First-principles data

When monoclinic InAlSc₂Y₂N₆ (#10) is calculated with DFT (LDA), the calculated energy gap is 0.71 eV. We ran DFT (r2SCAN) on Zr2Rh (I4/mcm) and found that its formation enthalpy is -0.59 eV per atom. When the (010) monoclinic ordered Hf₀.₅Zr₀.₅O₂ surface (#11) (5.4 Å thick layer) is calculated with DFT (PBE), the ionization potential (IP) is 5.91 eV. We ran LAK on monoclinic GeSiN₂O (#9) (remark: doubtful: it includes the strain energy of another functional's geometry) and found that its formation enthalpy is -1.30 eV per atom. We ran hybrid DFT (HSE06) on orthorhombic Hf₂SrBaO₆ (#44) and found that its calculated largest gap near EF is 5.421 eV and its calculated highest occupied to lowest unoccupied eigenvalue gap is 5.421 eV. When the (010) monoclinic AlGaInN₃ surface (#8) (9.8 Å thick layer) is calculated with DFT (LDA), the conduction band minimum below the vacuum level is 4.20 eV. We ran DFT (PBEsol) on the (11-20) surface of Cd5SeTe4 (R3m) (9.2 Å film) (remark: doubtful: it includes the strain energy of another functional's geometry) and found that its γ_surf is 0.25 J m-2. We ran DFT (PBEsol) on orthorhombic Ni₃TaTi₂Ge₃ (#38) and found that its atomic volume is 13.6 Å³/atom. We ran MACE-MPA-0 (machine-learned potential) on tetragonal Pb₂SnLa (#123) and found that its formation enthalpy is -0.49 eV per atom. When rhombohedral Bi is calculated with PET-MAD-S 1.6 (machine-learned potential), the atomic volume is 36.8 Å³/atom. In the lab, it shows a volume of 35.38 Å³/atom (diffraction). We ran r2SCAN+rVV10 on a neutral Ge self-interstitial (Geᵢ) in monoclinic SnGe₇SSe₇ (#6) (calculated in a cell of 32 atoms) and found that its maximum host-atom displacement is 1.268 Å. When the (0001) hcp Cu surface (22.7 Å thick layer) is calculated with DFT (r2SCAN), the γ_surf is 1.56 J m-2. In the lab, Cu (Fm-3m) shows a mean surface energy of 1.67 J/m². We ran PBE+D3(BJ) on rhombohedral GaAl₃Lu₄O₁₂ (#146) and found that its average electron effective mass is 0.41 m0. We ran DFT (PBEsol) on the (100) β-AlCuO₂ surface (7.8 Å thick layer) and found that its γ_surf is 1.00 J m-2. We ran PBE+D3(BJ) on Sn incorporated on the P sublattice (Sn_P) in monoclinic SbPO₄ (#11) (on 1 of 4 sublattice sites) (remark: doubtful) and found that its energy of substitution is 4.98 eV. When a neutral Al vacancy (site 1 of 3) in HfAl3 (C2/m) (32-atom cell) is calculated with DFT (r2SCAN), the avg. 1NN radial relaxation around the defect (+ outward, − inward) is -0.013 Å and the maximum host-atom displacement is 0.053 Å. We ran DFT (r2SCAN) on scheelite-type ZrGeO₄ and found that its cell length a is 4.879 Å, its length of lattice vector c is 10.59 Å, its calculated density is 6.004 g/cm³, its nearest-neighbor distance averaged over all atoms is 1.837 Å and its smallest interatomic separation is 1.775 Å. As measured, it has a = 4.866, c = 10.55 Å. When the (10-10) surface of wurtzite GaSb (P63mc) (7.5 Å film) is calculated with HSE06@PBE, the calculated energy gap is 1.06 eV. Measurements on GaSb (P63mc) find a band gap of 0.84 eV (nanostructure, monochromated valence EELS onset). We ran DFT (r2SCAN) on tetragonal ordered In₀.₅Al₀.₅N (#122) and found that its calculated largest gap near EF is 1.809 eV and its calculated highest occupied to lowest unoccupied eigenvalue gap is 1.809 eV. When In0.5Al0.5N (alloy, wurtzite, P63mc) is measured, the optical gap is 2.56 eV (film, sputtered on sapphire, degenerate n-type 10^20-10^21 cm-3, Burstein-Moss shifted). We ran DFT (r2SCAN) on Si incorporated on the Al sublattice (Si_Al) (next to 4 Sb) in trigonal Al₂In₄P₃Sb₃ (#156) (on 1 of 6 sublattice sites) and found that its cell length a is 4.331 Å, its length of lattice vector c is 21.06 Å, its average of the 4 shortest interatomic distances from the doping site is 2.636 Å and its change in average atomic volume is 0.131 %. We ran DFT (r2SCAN) on a 2D form of ZrSSe (remark: doubtful) and found that its ionization potential (IP) is 6.12 eV. We ran SevenNet-l3i5 (machine-learned potential) on orthorhombic W₂MoO₉ (#65) (remark: doubtful: the cell and its end members may not have kept one structure) and found that its formation energy referenced to the P6/mmm phases of WO₃ and MoO₃ is 1.717 meV per atom. We ran DFT (PBE) on orthorhombic Sn₄Pd (#68) and found that its formation enthalpy is -0.23 eV per atom. When it is measured, the formation enthalpy is -135 kJ/mol. We ran PBE+D3 on a 2D form of paraguanajuatite (Bi₂Se₃) (number of layers: 3) and found that its ionization potential (IP) is 5.56 eV. We ran DFT (PBEsol) on a 2D form of trigonal MoSSe (#164) (1L nanosheet) (remark: doubtful) and found that its ionization potential (IP) is 5.26 eV. When a (100) film of MoPt (about 11 Å thick ({0001} on the underlying hexagonal axes), with Ti for the outermost Mo) is calculated with BLYP, the mean density of states in a window of roughly ±0.2 eV centred on EF is 1.111 states/eV per atom. We ran GLLB-SC on the (010) surface of Ge2STe (Cm) (6.0 Å film) and found that its calculated energy gap is 1.36 eV. We ran DFT (PBEsol) on a sheet of Ge4TeS3 and found that its ionization potential (IP) is 4.57 eV. We ran DFT (PBEsol) on Ga substituting for Zn in CoZnO3 (R-3) (1 in 8) and found that its cell length a is 4.889 Å, its length of lattice vector c is 13.46 Å, its average of the 3 shortest interatomic distances from the doping site is 1.927 Å and its change in average atomic volume is -0.360 %. We ran PBE+D3(BJ) on the (112̄0) trigonal MgGeN₂ surface (#156) (4.9 Å thick layer) and found that its calculated energy gap is 0.80 eV. As measured, MgGeN2 (Pna21) has a band gap of 4.28 eV (film, optical transmittance). We ran DFT (PBEsol) on beta-RuP4 (P-1) and found that its cell length a is 4.696 Å, its length of lattice vector b is 7.130 Å and its length of lattice vector c is 7.507 Å. In the lab, it shows a = 4.713 Å (diffraction, on the paper's own axes). We ran HSE03 on a 2D form of rhombohedral Bi₂S₃ (#166) (number of layers: 2) and found that its calculated energy gap is 1.15 eV. Experiment gives bulk Bi2S3 (orthorhombic, Pnma) a band gap of 1.3 eV.